First-principles data

| Compound | Symmetry | Functional | Mean atomic volume [Å^3/atom] | lab value |
|---|---|---|---|---|
| FeVO5P | P-1, #2 | r2SCAN+U | 11.3 | - |
| iron trialuminide (FeAl3) | P63/mmc, #194 | r2SCAN meta-GGA | 14.1 | - |
| sodium tetrahydroxoborate (NaH4BO4) | C2, #5 | r2SCAN meta-GGA | 7.8 | NaH4BO4 (P21/c): volume 8.88 Å³/atom (diffraction) |
| lithium iron sulfide LiFeS2 | Cm, #8 | r2SCAN meta-GGA | 19.9 | - |